Within DFT (PBE), FePd in P63/mmc is found to have an atomic volume of 14 Å³/atom.

YInAlN3 in C2/m was studied in vdW-DF2, where its atomic volume equals 13 Å³/atom.

Pb2BiTaO6 in Amm2 (+1.5% biaxial strain in the (100) plane) was studied in PET-OMat-S (machine-learned potential), where its atomic volume equals 18 Å³/atom.

Within PET-MAD-S 1.6 (machine-learned potential), vacancy-ordered double perovskite Cs2PtCl6 (under uniaxial strain of +1% in the [111] direction) is found to have an atomic volume of 31 Å³/atom. When unstrained Cs2PtCl6 (Fm-3m) is measured, the volume is 29.41 Å³/atom (diffraction).

Within MACE-MPA-0 (machine-learned potential), YLuPBi in R3m is found to have an atomic volume of 26 Å³/atom.

titanite (CaTiSiO5) in C2/c (biaxial ε∥ = +4.5%, (100) plane) was studied in rigid-ion Morse (force field), where its atomic volume equals 12 Å³/atom. When unstrained CaTiSiO5 (C2/c) is measured, the volume is 11.49 Å³/atom (diffraction).

Hf4SiC in Imma was studied in DFT (PBE), where its atomic volume equals 19 Å³/atom.

Within SCAN, Ga2AlPAs2 in P3m1 is found to have an atomic volume of 22 Å³/atom.

Within rigid-ion Morse (force field), ordered Sn0.25Ge0.5Si0.25O2 in Cmm2 is found to have an atomic volume of 10 Å³/atom.

S in Pm-3m was studied in revPBE+D3(BJ), where its atomic volume equals 16 Å³/atom. Measurements on S (Fddd) find a volume of 25.76 Å³/atom (298 K, diffraction).

Hf3Nb3C4 in P3m1 (pressurized to 8 GPa) was studied in DFT (PBEsol), where its atomic volume equals 13 Å³/atom.

wurtzite GaN was studied in r2SCAN meta-GGA, where its atomic volume equals 12 Å³/atom. When it is measured, the volume is 11.52 Å³/atom (diffraction).